Simulation summary

crystal, space group, system, theory, atomic volume [Å3/atom], experiment
orthorhombic Co₄FeMnPt₆, Pmm2, -, SevenNet-l3i5 (machine-learned potential), 14, -
γ-Cu₃Sn, -, at 16 GPa, AM05, 13, "Cu3Sn (Cmcm) at ambient pressure: volume 14.29 Å³/atom (293 K, diffraction)"
triclinic C₂₂H₁₀Cl₄N₂, P-1, at 1 GPa, rVV10, 11, "C22H10Cl4N2 (P-1) at ambient pressure: volume 12.57 Å³/atom (174 K, diffraction)"
monoclinic AsCaHg, C2/m, -, HSE06, 26, -
tetragonal InLi₃, I4/mmm, -, HSE06, 18, -
tetragonal Al₂CoMn, P4/mmm, -, PBEsol, 12, -
orthorhombic Nb₆NiW₅, Immm, -, HSE06, 16, -
triclinic C₆H₄ClAs₃, P-1, -, r²SCAN+D3(BJ), 15, -
ZrPd6Ga, Cmmm, P4/mmm order, PET-OMat-S (machine-learned potential), 16, -
orthorhombic MoSi₈Ta₅, Amm2, -, r²SCAN, 15, -
monoclinic NbO₈Ru₃, C2/m, at 5 GPa, BEEF-vdW, 11, -
Ta2Rh2GaAl, P-6m2, -, HSE06, 15, -
Mn6Te5S, R3, +0.8% uniaxial strain along [11-20], HISS, 24, -
tetragonal BiN₂Y₂, I4/mmm, -, PBEsol, 21, -
BaTa2Se2S4, Cm, at 1 GPa, MACE-MPA-0 (machine-learned potential), 28, -
tetragonal LaPd₆Zr, P4/mmm, -, MACE-MPA-0 (machine-learned potential), 18, -
hexagonal BaRh₂Sn, P6₃/mmc, -, PBEsol, 25, -
rhombohedral Ca₃O₆S, R-3, -, MACE-MPA-0 (machine-learned potential), 12, -
orthorhombic Cr₂Ta₃W₃, Immm, -, MACE-MPA-0 (machine-learned potential), 16, -
monoclinic CNNbW, Pm, -0.5% biaxial strain in the (001) plane, PBEsol, 13, -
hexagonal Hf₃PdSb₂Zr₃, P-62m, +3% biaxial strain in the (0001) plane, r²SCAN, 22, -
monoclinic GeS₃Sr₂, C2/c, -, WC, 25, -
orthorhombic ordered CdSe₀.₅S₀.₅, Pmc2₁, -, rSCAN, 27, -
orthorhombic Ag₄Au₅Pd, Cmmm, -, EAM (force field), 17, -
orthorhombic Co₅IrTaW, Amm2, -, PET-OMat-S (machine-learned potential), 12, -
tetragonal Ag₅Cu₃, I4mm, -3% uniaxial strain along [100], PBEsol, 15, -
tetragonal Ba₃OP₂Zn, P4/mmm, at 4.5 GPa, MACE-MPA-0 (machine-learned potential), 28, -
orthorhombic CaOS, Imm2, -, r²SCAN, 18, -
tetragonal AgSr₅, P4/mmm, +2% biaxial strain in the (100) plane, r²SCAN, 48, -
beta-mercury sulfide, F-43m, -0.75% biaxial strain in the (001) plane, MACE-MPA-0 (machine-learned potential), 27, unstrained HgS (F-43m): volume 25.05 Å³/atom (diffraction)
BaFe2N4O14, C2/c, -, PBEsol, 13, -
thoreaulite (O₆SnTa₂), -, -, r²SCAN, 13, O6SnTa2 (Cc): volume 12.85 Å³/atom (diffraction)